DFT results

When SnLiAs (R-3m) ((10-10) in-plane biaxial strain of -3%, no out-of-plane cell relaxation) is calculated with DFT (LDA), the total energy per atom referenced to zero strain is 14.79 meV/atom and the mean in-plane stress (negative in compression) is -3.858 GPa.

When SiGe (P3m1) (at 1.5 GPa) is calculated with DFT (LDA), the volume is 20.2 A^3/atom.

When LaZr3 (P4/mmm) is calculated with DFT (r2SCAN) (remark: doubtful), the Drude ħω_p (ab-plane component) is 4.856 eV.

We ran DFT (LDA) on Ga2BiSbSe4Te2 (Cm) (remark: doubtful: it includes the strain energy of another functional's geometry) and found that its formation energy from the elements is -0.26 eV atom⁻¹.

When PbAg2SrS4 (I-42m) (under uniaxial strain of +1.5% in the [100] direction) is calculated with WC, the density of states within about 0.2 eV of the Fermi energy is 0.573 states/eV per atom, the total energy per atom referenced to zero strain is 1.330 meV/atom and the uniaxial tensile stress (negative in compression) is 1.220 GPa.

When SnGe7 (I-42m) is calculated with GFN1-xTB (tight binding), the volume is 25.1 A^3/atom.

When TiNbMoZn (P4mm) is calculated with PET-OMat-S (machine-learned potential) (remark: without LO-TO splitting), the highest optical phonon frequency at Γ is 258 cm^-1.

We ran rVV10 on InPbTe (R-3m) (on the lattice of InGeTe) (remark: without LO-TO splitting) and found that its highest optical phonon frequency at Γ is 196 cm^-1.

We ran DFT (r2SCAN) on ScNaSe2 (P-3m1) and found that its density ρ is 4.043 g/cm³, its ⟨dNN⟩ is 2.795 Å, its length of lattice vector a is 3.900 Å, its length of lattice vector c is 7.042 Å and its average distance from the Sc site to its 6 nearest neighbors is 2.727 Å.

When BSe (R-3m) is calculated with evGW0@r²SCAN (remark: doubtful: the cell may not be fully relaxed), the calculated electronic band gap is 2.95 eV.

We ran DFT (LDA) on ZnHg3STe3 (R3m) (+1.2% (11-20) biaxial strain) and found that its total energy per atom referenced to zero strain is 1.989 meV/atom and its mean in-plane stress (negative in compression) is 0.884 GPa.

When AuLaPbSeTe2 (Cmcm) (using the PbLaAgSeTe2 cell parameters) is calculated with DFT (r2SCAN), the lowest ω_opt(Γ) (< 0 if imaginary) is -42.94 cm^-1.

When CdCl3 (C2) is calculated with WC, the calculated electronic band gap is 2.65 eV.

We ran optB88-vdW on Ir2Zn3 (P-3m1) and found that its volume is 16.2 A^3/atom.

When Al4NAs3 (Amm2) is calculated with DFT-PBEsol (remark: without LO-TO splitting), the highest optical phonon frequency at Γ is 548 cm^-1.

We ran DFT (r2SCAN) on LiIn3 (Pm-3m) and found that its directionally averaged bare plasma frequency is 8.880 eV and its orientation-averaged ρλ product is 8.898 10⁻¹⁶ Ω m².

When InBi3Se3Te3 (R3m) is calculated with PET-MAD-S 1.6+D3(BJ) (machine-learned potential), the lowest ω_opt(Γ) (< 0 if imaginary) is 17.40 cm^-1.

When ZnGeO3 (Amm2) is calculated with revTPSS, the formation energy from the elements is -1.46 eV atom⁻¹.

We ran DFT-PBEsol on half-Heusler SnAuSc (2 GPa) and found that its volume is 21.6 A^3/atom. Measurements on SnAuSc (F-43m) at ambient pressure find a volume of 22.04 Å³/atom (diffraction).

When Zn2MgO3 (P3m1) is calculated with DFT (LDA), the CBM effective mass is 0.22 m0.

We ran DFT-PBEsol on Ca3GeF2 (Cmcm) and found that its calculated electronic band gap is 1.00 eV.

When Sn5AlFe4Mn2 (Immm) is calculated with DFT-PBEsol, the density of states within about 0.4 eV of the Fermi energy is 0.573 states/eV per atom, the spin polarization near EF is -40.90 %, the shear modulus (VRH average) is 71.84 GPa, the Young's modulus (Voigt–Reuss–Hill average) is 181.6 GPa, the highest zone-center phonon frequency of the computed cell is 331.1 cm^-1 and the maximum site-projected spin moment is 2.410 Bohr magnetons.

When ZnRu2Sc3 (P4/mmm) is calculated with DFT (r2SCAN), the density ρ is 6.518 g/cm³, the ⟨dNN⟩ is 2.767 Å, the length of lattice vector a is 3.246 Å, the length of lattice vector c is 9.732 Å and the average distance from the Zn site to its 14 nearest neighbors is 3.050 Å.

We ran DFT-PBEsol on Al2NbTi (Fm-3m) (using the TiNbRu2 cell parameters) and found that its ⟨dNN⟩ is 2.679 Å and its average distance from the Al site to its 8 nearest neighbors is 2.679 Å.

When V2STe3 (P-3m1) is calculated with optPBE-vdW, the formation energy from the elements is -0.45 eV atom⁻¹.

When Ba2Cu2CoO2Se2 (I4/mmm) is calculated with PET-OMat-S (machine-learned potential) (remark: doubtful: it relaxed to a cell whose proportions differ from the given one's by over 8%), the shear modulus (VRH average) is 21.88 GPa, the Young's modulus (Voigt–Reuss–Hill average) is 59.49 GPa, the elastic tensor component C11 is 125.7 GPa, the elastic tensor component C12 is 61.07 GPa, the elastic tensor component C13 is 49.01 GPa and the elastic tensor component C33 is 84.46 GPa.

We ran LAK on ZrRu2Si (Fm-3m) and found that its volume is 15.2 A^3/atom.

We ran DFT (LDA) on ScGa2AlN4 (Cmmm) and found that its calculated electronic band gap is 0.22 eV.

When ZnCu2V (P4/mmm) is calculated with MACE-MPA-0 (machine-learned potential), the compression modulus is 132 GPa.

We ran DFT-PBEsol on Au3Pd (I4/mmm) and found that its lowest ω_opt(Γ) (< 0 if imaginary) is 95.91 cm^-1, its ab-plane electron-phonon resistivity at 300 K is 2.128 μΩ cm, its c-axis electron-phonon resistivity at 300 K is 1.957 μΩ cm, its electron-phonon interaction constant lambda is 0.106 and its electron mean free path λ (300 K) is 49.78 nm.

We ran DFT (r2SCAN) on Pd8Nb3Ti (Immm) (remark: doubtful: the cell and its end members may not have kept one structure) and found that its mixing energy relative to NbPd2 and TiPd2 in the I4/mmm structure is -9.203 meV/atom.

We ran hybrid DFT (HSE06) on BaAsH (R3m) and found that its calculated electronic band gap is 1.33 eV.